Calculated properties

[HSE06] AgAsMn₃ (P4̄m2) (remark: doubtful: it relaxed to a cell whose proportions differ from the given one's by over 8%): average volume per atom = 22.7 Å3/atom
[PET-OMat-S (machine-learned potential)] Hg₄SeTe₃ (Pm): average volume per atom = 35.3 Å3/atom
[r2SCAN] Cu2O (Pn-3m), +1.5% biaxial strain in the (111) plane: E_strain = 0.733 meV/atom, average of the two in-plane principal stresses (tension taken as positive) = 0.615 GPa
[PBEsol] Al₄As₅B (R3m): harmonic average of the effective mass of holes over crystal directions = 0.174 m_e
[PBEsol] C₂Hf₃N₂V (P4mm): density of states N(E) averaged over approximately E_F ± 0.2 eV = 0.435 states/eV per atom, modulus of rigidity (Hill average) = 180.1 GPa, isotropic Young's modulus in the Voigt–Reuss–Hill (VRH) scheme = 437.9 GPa, elastic stiffness coefficient c11 = 484.1 GPa, elastic stiffness coefficient c12 = 176.4 GPa, elastic stiffness coefficient c13 = 105.2 GPa
[r2SCAN] Al₅TaTi₄ (P4/mmm): phonon-limited in-plane resistivity ρ_ab at room temperature = 15.89 μΩ-cm, c-axis ρ_e-ph at room temperature = 32.61 μΩ-cm, λ = 0.392, mean free path of electrons at room temperature = 6.358 nm
[PBEsol] Al₃AsGa₂P₄ (Imm2), (010)-plane biaxial strain: +1.2%: ε(0) = 11.7
[HSE12] AgF₈La₂ (C2/m): density of states N(E) averaged over approximately E_F ± 0.4 eV = 0.236 states/eV per atom
[r2SCAN+D4] Ba3Au2Zn2As4 (P-3m1), -1.5% uniaxial strain along [1-100]: average volume per atom = 25.8 Å3/atom
[PBEsol] WNiCu2 (P4mm): bulk modulus B = 216 GPa
[HSE06] Sr2RuAlO6 (Fm-3m) (remark: not the ground state): average volume per atom = 11.3 Å3/atom
[PBEsol+DMFT] MoNb₂Zn (P4/mmm), uniaxial strain ∥ [110]: -2.25%: largest long-lived d-shell local moment in the paramagnetic state = 0.077 μ_B, max. d-shell μ_inst = 1.757 μ_B, quasiparticle mass renormalisation = 1.095
[PBEsol+SOC] S₃TeVW (P3m1): density of states N(E) averaged over approximately E_F ± 0.2 eV = 0.435 states/eV per atom, maximum local spin moment = 0.632 μ_B, largest orbital moment magnitude on any atom = 0.011 μ_B
[GFN1-xTB (tight binding)] α-gallium(III) nitride, (101̄0)-plane biaxial strain: +3% (remark: without LO-TO splitting): highest optical phonon frequency at Γ = 424 cm⁻¹ [lab value: unstrained GaN (P63mc): highest zone-centre phonon = 692 cm⁻¹ (300 K, inelastic x-ray scattering)]
[r2SCAN] Br₄PbSr (P4/mmm): ΔH_f = -1.85 eV/atom
[SevenNet-l3i5 (machine-learned potential)] HfHgPd (P4/nmm), cell parameters taken from MgHfPd (remark: without LO-TO splitting): highest optical phonon frequency at Γ = 162 cm⁻¹
[r2SCAN] NaAsTe2 (R-3m): electron effective mass m* = 0.13 m_e
[LDA] Co₂CuPt₃ (P4/mmm): total magnetic moment per atom = 0.78 μB per atom
[PBEsol] Mn2FeAl (F-43m) (remark: doubtful): density of states N(E) averaged over approximately E_F ± 0.2 eV = 1.169 states/eV per atom, average v_F = 1.130 10⁵ m/s, spin polarisation near the Fermi level = 91.33 %, modulus of rigidity (Hill average) = 81.20 GPa, isotropic Young's modulus in the Voigt–Reuss–Hill (VRH) scheme = 211.0 GPa, elastic stiffness coefficient c11 = 234.2 GPa
[HSE06] zinc-blende GeSn: average volume per atom = 28.8 Å3/atom
[PBEsol+DMFT] F₆Mn₂Sr (P3̄1m): computed bandgap = 6.54 eV
[HSE06] BeTe₄Zn₃ (P4̄3m), (001)-plane biaxial strain: -1.5%: computed smallest valence-to-conduction band gap at the same k-point = 2.703 eV
[PET-OMAD-S+D3(BJ) (machine-learned potential)] HfSSe (P3m1), superlattice period 1 + 1: direction-averaged lattice contribution to the thermal conductivity at room temperature = 9.015 W/m-K, κ_L perpendicular to c at room temperature = 11.92 W/m-K, phonon thermal conductivity along the c-axis at room temperature = 3.205 W/m-K, mean phonon thermal conductivity κ_ph at room temperature, excluding phonon-isotope scattering = 9.130 W/m-K
[PET-OMAD-S (machine-learned potential)] BiGaInP (P222₁): average volume per atom = 28.1 Å3/atom
[PBEsol] Ga3AlAs3Sb (R3m) (remark: without LO-TO splitting): highest optical phonon frequency at Γ = 336 cm⁻¹
[r2SCAN] AsBr₂Cl₄Cs₂Na (I4/mmm): electron effective mass m* = 0.54 m_e
[LDA] SrPtTeO6 (P312), -3% biaxial strain in the (0001) plane: average volume per atom = 13.2 Å3/atom
[evGW0@r2SCAN] AlAs₂In₃P₂ (Cmm2): computed smallest valence-to-conduction band gap at the same k-point = 1.411 eV
[HSE06] Br₆Cu₂Hf (R3̄): computed bandgap = 2.70 eV
[optB86b-vdW] Cu₄Ga₂NiPt₅ (C2/m), pressurized to 12 GPa: density of states N(E) averaged over approximately E_F ± 0.4 eV = 0.409 states/eV per atom
[PET-OMat-S (machine-learned potential)] AsBeNa (P4/nmm): average volume per atom = 17.6 Å3/atom [lab value: AsBeNa (P63/mmc): volume = 18.85 Å³/atom (diffraction)]
[r2SCAN] CdMg₂Te₃ (Cmc2₁): mean clamped-ion dielectric constant = 5.595, polarization-averaged long-wavelength refractive index = 2.365